Crystal; Space group; System; experimental value; Method; Remark; Ionization energy [eV]
Cd3MgZn2O6; P31m, trigonal; (10-10)-oriented surface, 10.1 Å slab; -; GGA-PBEsol; -; 5.92
KYF4; R-3m, rhombohedral; (11-20)-oriented surface, 4.0 Å slab; -; GGA-PBE; -; 7.85
Sn2S3Se; Cm, monoclinic; two-dimensional (2D) nanosheet, 1 layer thick; -; rev-vdW-DF2; doubtful; 6.41
HfSSe; P3m1, trigonal; two-dimensional (2D) nanosheet, 4L; -; HSE; doubtful; 6.09
Si3Ge2Sn; Imm2, orthorhombic; (010)-oriented surface, d_slab = 8.1 Å, hydrogen termination; -; PW91; -; 4.48
ZnSnSb2; -; (110)-oriented film, approximately 9 Å thick, with P on the outermost Sb sites; -; GGA-PBEsol; -; 4.89
NaO3Cl; P21/m; (001) surface, 12.4 Å film; -; GGA-PBEsol; -; 6.76
wurtzite GaP; P63mc, hexagonal; (10-10)-oriented surface, 10.0 Å slab; GaP (F-43m): ionisation energy = 6.01 eV; HSE06@PBE; -; 5.67
ZnTe; F-43m; (110) surface, 6.4 Å film; ionisation energy = 5.76 eV ((110) face); HSE; -; 5.64
NaAgCl2; P4/mmm, tetragonal; (110)-oriented surface, 11.0 Å slab; -; r²SCAN; -; 5.24
CsCl-type RbBr; Pm-3m; (110) surface, 8.6 Å film; -; DFT-LDA; -; 5.39
zinc-blende MgSe; F-43m; (110) surface, 6.3 Å film; -; PBE+D3(BJ)+SOC; -; 5.91